{"compound": "MnRuO4", "space_group": "P21/c", "method": "r²SCAN+U", "calculated energy gap [eV]": 0.46}
{"compound": "chromium vanadium molybdenum oxide (CrVMoO7)", "space_group": "P-1, No. 2", "method": "r²SCAN+U", "calculated energy gap [eV]": 2.49}
{"compound": "magnesium manganese nitride (MgMn2N3)", "space_group": "P3_112, No. 151", "method": "r2SCAN", "ρ_calc [g/cc]": 5.35, "energy above the convex hull of competing phases [meV atom⁻¹]": 38, "cohesion energy [eV per atom]": 4.48}
{"compound": "barium manganese oxide (Ba2MnO4)", "space_group": "I4/mmm, No. 139", "method": "r²SCAN+rVV10", "volume [A^3/atom]": 14.4}
{"compound": "yttrium iron silicide (YFe2Si2)", "space_group": "I4/mmm, No. 139", "method": "r2SCAN", "shear modulus [GPa]": 72.8, "E [GPa]": 184}
{"compound": "cesium gold oxide (Cs7Au5O2)", "space_group": "Immm, No. 71", "method": "HSE06", "calculated energy gap [eV]": 1.85}
{"compound": "RbAl2PS6", "space_group": "I4cm", "method": "r2SCAN", "shear modulus [GPa]": 8, "E [GPa]": 19}
{"compound": "Gd-Mg-Cu compound GdMg2Cu3", "space_group": "P4/mmm, No. 123", "method": "r2SCAN", "net spin moment [μ_B/atom]": 0.00}
{"compound": "barium molybdenum nitride (BaMoN2)", "space_group": "P4/nmm, No. 129", "method": "r2SCAN", "maximum on-site magnetic moment [Bohr magnetons]": 0.48, "volume magnetization μ0M [T]": 0.23, "magnitude of the spin polarisation of the Fermi-level density of states [%]": 7, "FM stabilisation energy against the most favourable competing order [meV per magnetic atom]": 5}
{"compound": "BaAl2Se2S2", "space_group": "Cccm, No. 66", "method": "HSE06", "calculated Eg (direct) [eV]": 4.39, "ρ_calc [g/cc]": 3.54, "energy above the convex hull of competing phases [meV atom⁻¹]": 9}
{"compound": "NbS2I2", "space_group": "C2/m", "method": "HSE06+D3", "volume [A^3/atom]": 26.9}
{"compound": "cesium sodium yttrium iodide (Cs2NaYI6)", "space_group": "Fm-3m, No. 225", "method": "HSE06+D3", "calculated Eg (direct) [eV]": 4.13, "ρ_calc [g/cc]": 4.37, "energy above the convex hull of competing phases [meV atom⁻¹]": 18, "observed": "Cs2NaYI6 (P21/c): optical gap 3.65 eV (powder, diffuse reflectance)"}
{"compound": "Na-Ni-Sn compound NaNiSn", "space_group": "P2_1/c, No. 14", "method": "r2SCAN", "net spin moment [μ_B/atom]": 0.00}
{"compound": "Y-Mn-Ni compound YMnNi", "space_group": "C2/m, No. 12", "method": "r2SCAN", "remark": "the magnetic order is undecided", "maximum on-site magnetic moment [Bohr magnetons]": 3.77, "volume magnetization μ0M [T]": 0.00, "magnitude of the spin polarisation of the Fermi-level density of states [%]": 0.0, "FM stabilisation energy against the most favourable competing order [meV per magnetic atom]": -3}
{"compound": "BiAsO4", "space_group": "I4_1/amd, No. 141", "method": "PBE", "volume [A^3/atom]": 14.8, "observed": "BiAsO4 (P21/c): volume 13.35 Å³/atom (diffraction)"}
{"compound": "magnesium osmium hydride (Mg2OsH6)", "space_group": "Fm-3m, No. 225", "method": "r2SCAN", "volume [A^3/atom]": 8.2}
{"compound": "LiMnSbTe3", "space_group": "Cm, No. 8", "method": "r²SCAN+rVV10", "volume [A^3/atom]": 27.1}
{"compound": "calcium palladium antimonide (Ca5Pd3Sb2)", "space_group": "R-3m, No. 166", "method": "PBEsol", "Pd d bandwidth Wd (middle 80% of filled states) [eV]": 1.45}
{"compound": "K3CoF6", "space_group": "Fm-3m", "method": "PBE+U", "calculated energy gap [eV]": 3.25}
{"compound": "Fe9Ge3O16", "space_group": "Pm", "method": "r2SCAN", "volume [A^3/atom]": 10.4}
{"compound": "cadmium aluminum sulfide (CdAl4S7)", "space_group": "C2, No. 5", "method": "r²SCANh", "volume [A^3/atom]": 22.1}
{"compound": "RbAu2TaSe4", "space_group": "Ama2", "method": "PBE", "calculated energy gap [eV]": 1.05}
{"compound": "potassium indium iodide (KInI4)", "space_group": "I-42m, No. 121", "method": "r2SCAN", "formation enthalpy [eV per atom]": -1.02}
{"compound": "β-NaFeO2-type LiGaS2", "system": "wavelength: 2090", "method": "at 2090 nm, r²SCAN carried to HSE06's gap by Miller's rule", "maximum phase-matched effective nonlinear coefficient at 2090 nm [pm/V]": 3.81, "phase-matched figure of merit d_eff²/n³ at 2090 nm [pm²/V²]": 1.608, "d_powder(2090 nm) [pm/V]": 3.93, "maximum SHG coefficient d for parallel pump and harmonic polarizations at 2090 nm [pm/V]": 7.71}